Cs<sub>2</sub>Al<sub>2</sub>SO<sub>3</sub> (R-3m, #166) | LAK | V/N 20.5 Å³/atom
monoclinic NiTi, under biaxial strain of -4.5% in the (010) plane | PET-MAD-S 1.6 (machine-learned potential) | V/N 13.1 Å³/atom [observed: unstrained NiTi (P21/m): volume = 13.68 Å³/atom (diffraction)]
InAlO<sub>3</sub> (P6<sub>3</sub>/mmc, #194) | DFT-PBE | calculated direct gap E<sub>g</sub>,dir 2.693 eV
NaNbS3 (R3c) | DFT-PBEsol | conduction-band effective mass 0.39 m_0